Within r2SCAN+rVV10, a neutral Ag vacancy in AgIn3As2Se2 (space group Fmm2) (Ag-rich) is found to have a formation energy of 0.60 eV.

Within r2SCAN, a neutral O vacancy in Nb₂VO₆ (space group P4₂/mnm, no. 136) (O-rich limit) is found to have a formation energy of 5.94 eV.

a (1 1 0)-oriented La₂Ti₃O₉ surface (space group C2/m, no. 12) was studied in r2SCAN, where its surface energy equals 1.14 J/m2.

a (0 0 1)-oriented Re₂Al surface (space group I4/mmm, no. 139) was studied in RPBE, where its work function equals 4.02 eV.

In experiments on Bi1.5In0.5Se3 (alloy, R-3m), the band gap is 0.6 eV (film, optical). Bi₃InSe₆ (space group R3m, no. 160) was studied in HSE06, where its calculated band gap equals 0.98 eV.

Within r2SCAN, half-Heusler LuNiSb (space group F-43m) is found to have a formation energy of -0.96 eV/atom.

As measured, MgS (Fm-3m) has a volume of 17.61 Å³/atom (diffraction). Within HSE06+D3, wurtzite MgS is found to have a volume of 21.8 Å³/atom.

a (0 1 1)-oriented K₂Hf₂O₅ surface (space group Pnna, no. 52) was studied in r2SCAN, where its surface energy equals 0.80 J/m2.

Within r2SCAN, U₃Co₂Si₇ (space group Cmmm, no. 65) is found to have a density of 8.69 g/cm³, an energy above competing phases of -2 meV/atom, a cohesive energy of 5.38 eV/atom and a states at Fermi level of 0.52 per eV per atom.

a (1 0 0)-oriented Zn₂MnTa₂O₈ surface (space group C2/c, no. 15) was studied in r2SCAN+rVV10, where its semilocal electron affinity equals 1.89 eV and its semilocal ionisation energy equals 4.35 eV.

Within r2SCAN+rVV10, a (2 2 1̄)-oriented N₆S₅ surface (space group C2/c, no. 15) is found to have a surface energy of 0.17 J/m2.

a (1 0 3)-oriented Ti₂Ta₃Mo₄ surface (space group I4/mmm, no. 139) was studied in LDA, where its work function equals 4.23 eV.